According to vdW-DF3-opt1, gold zinc germanide (AuZnGe) (No. 216) (remark: without LO-TO splitting) has a highest optical phonon frequency at Γ of 152 cm^-1. At the r²SCAN+rVV10 level, ordered W0.25Mo0.75S1.5Te0.5 (No. 156) (+2.4% biaxial strain in the (0001) plane) (remark: without LO-TO splitting) shows a highest optical phonon frequency at Γ of 444 cm^-1. At the PBEsol level, rubidium magnesium arsenide (RbMgAs) (No. 129) (remark: without LO-TO splitting) shows a highest optical phonon frequency at Γ of 288 cm^-1. According to r2SCAN, Ga2AlNP2 (No. 44) (remark: without LO-TO splitting) has a highest optical phonon frequency at Γ of 524 cm^-1. According to PET-OMat-S (machine-learned potential), LaRuGeN (No. 129) (remark: without LO-TO splitting) has a highest optical phonon frequency at Γ of 614 cm^-1. According to PBEsol+D3, InGaSSe2 (No. 160) (remark: without LO-TO splitting) has a highest optical phonon frequency at Γ of 396 cm^-1. At the PBEsol+D3(BJ) level, α-MgCl2 (No. 166) (remark: without LO-TO splitting) shows a highest optical phonon frequency at Γ of 356 cm^-1. At the HSE06 level, calcium lanthanum ruthenium oxide (Ca2LaRuO6) (No. 2) (remark: not the ground state; without LO-TO splitting) shows a highest optical phonon frequency at Γ of 742 cm^-1. According to HISS, ordered Na0.5Li1.5BF5 (No. 12) (remark: without LO-TO splitting) has a highest optical phonon frequency at Γ of 1134 cm^-1. According to r2SCAN, sodium silver gold telluride (Na2AgAuTe2) (No. 187) (remark: without LO-TO splitting) has a highest optical phonon frequency at Γ of 167 cm^-1. At the PBEsol level, perovskite LaInO3 (-2.25% uniaxial strain along [100], other dimensions held) (remark: without LO-TO splitting) shows a highest optical phonon frequency at Γ of 619 cm^-1. At the r2SCAN level, Cs2AgCl7 (I4/mmm) (+2.4% uniaxial strain along [001]) (remark: without LO-TO splitting) shows a highest optical phonon frequency at Γ of 354 cm^-1. According to LDA, WPt2Cu intermetallic (No. 123) (+1.5% biaxial strain in the (100) plane) (remark: without LO-TO splitting) has a highest optical phonon frequency at Γ of 217 cm^-1. According to PBEsol, Cs3CuF6 (P-1) (at 4 GPa) (remark: without LO-TO splitting) has a highest optical phonon frequency at Γ of 503 cm^-1. At the PBEsol level, rutile GeO2 (-2.25% biaxial strain in the (110) plane, other dimensions held) (remark: without LO-TO splitting) shows a highest optical phonon frequency at Γ of 879 cm^-1. As measured, unstrained GeO2 (rutile, P42/mnm) has a highest zone-centre phonon of 870 cm⁻¹ (single crystal, nonpolarized backscattering Raman). According to rVV10, SbInSe2Te (No. 8) (on the lattice of SbGaSe2Te) (remark: without LO-TO splitting) has a highest optical phonon frequency at Γ of 196 cm^-1. According to PET-OMat-S (machine-learned potential), Ni2CuMg3 intermetallic (No. 164) (remark: without LO-TO splitting) has a highest optical phonon frequency at Γ of 295 cm^-1. According to LDA, rutile SnO2 (No. 136) (remark: without LO-TO splitting) has a highest optical phonon frequency at Γ of 758 cm^-1. In experiments on it, the highest zone-centre phonon is 781 cm⁻¹ (Raman). At the HSE06 level, ordered TiTa0.5Nb1.5 (No. 65) (remark: without LO-TO splitting) shows a highest optical phonon frequency at Γ of 223 cm^-1. According to r2SCAN, cesium tin chloride (CsSnCl3) (No. 140) (remark: without LO-TO splitting) has a highest optical phonon frequency at Γ of 239 cm^-1. At the PBEsol level, TeO2 (No. 43) (remark: without LO-TO splitting) shows a highest optical phonon frequency at Γ of 702 cm^-1. As measured, TeO2 (P41212) has a highest zone-centre phonon of 786 cm⁻¹ (at 85 K, by Raman scattering, on a single crystal). According to rVV10, ScInSb2S6 (No. 160) (-1.5% biaxial strain in the (0001) plane) (remark: without LO-TO splitting) has a highest optical phonon frequency at Γ of 323 cm^-1. At the PBEsol level, alpha-Ta2C (No. 164) (+1.6% biaxial strain in the (11-20) plane, other dimensions held) (remark: without LO-TO splitting) shows a highest optical phonon frequency at Γ of 653 cm^-1. At the BEEF-vdW level, Sc3In2N5 (R-3m) (remark: without LO-TO splitting) shows a highest optical phonon frequency at Γ of 607 cm^-1. At the HSE06+D3 level, lithium yttrium bromide (LiYBr4) (No. 12) (remark: without LO-TO splitting) shows a highest optical phonon frequency at Γ of 264 cm^-1. According to SevenNet-0 (machine-learned potential), InSeF (P63mc) (remark: without LO-TO splitting) has a highest optical phonon frequency at Γ of 259 cm^-1. According to rVV10, ordered In0.75Ga0.25S (No. 160) (on the lattice of In3GaSe4) (remark: without LO-TO splitting) has a highest optical phonon frequency at Γ of 259 cm^-1. According to PET-OMat-S (machine-learned potential), Li2GeSSe2 (No. 36) (remark: without LO-TO splitting) has a highest optical phonon frequency at Γ of 339 cm^-1. According to HSE12, FeGa intermetallic (No. 63) (remark: not the ground state; without LO-TO splitting) has a highest optical phonon frequency at Γ of 274 cm^-1. According to r2SCAN, In5Ga2P7 (R3m) (remark: without LO-TO splitting) has a highest optical phonon frequency at Γ of 370 cm^-1. At the PBEsol level, ordered MgS0.25Se0.75 (No. 221) (+0.8% uniaxial strain along [110]) (remark: without LO-TO splitting) shows a highest optical phonon frequency at Γ of 245 cm^-1. According to PBEsol, TiPt2Ga intermetallic (No. 194) (remark: without LO-TO splitting) has a highest optical phonon frequency at Γ of 246 cm^-1.